- Na2Ag2ThS4 (space group C2/m): PBEsol heat of formation -1.11 eV per atom
- tetragonal ScAsO₄ (space group No. 88): PBEsol mean clamped-ion dielectric constant 4.694, directionally averaged long-wavelength refractive index 2.167, birefringence (ne − no) -0.071
- D022 Al₃Ti: PET-MAD-S 1.6 (machine-learned potential) heat of formation -0.44 eV per atom [observed: formation enthalpy = -34 kcal/mol, or -0.369 eV/atom]
- Zr4PdHg (space group P4/mmm): TM atomic volume 20.9 Å³ per atom
- Ba3CaTe4 (space group Cmmm), +1% biaxial strain in the (001) plane: r²SCAN static dielectric constant ε0 13.1
- CuAu-I-type MnPt, ε_biax = +2.25% in the (110) plane, all other strains zero: r²SCAN average nearest-neighbor distance 2.745 angstrom, minimum distance from Pt to its nearest neighbors 2.745 angstrom, longest Pt bond length in the first coordination shell 2.872 angstrom
- monoclinic Sn₂Ca₄Se₅S (space group No. 5): PET-OMAD-S (machine-learned potential) atomic volume 25.4 Å³ per atom
- orthorhombic-I ZrO₂ (space group No. 61): r²SCAN atomic volume 11.3 Å³ per atom [observed: ZrO2 (P21/c): volume = 11.88 Å³/atom (diffraction)]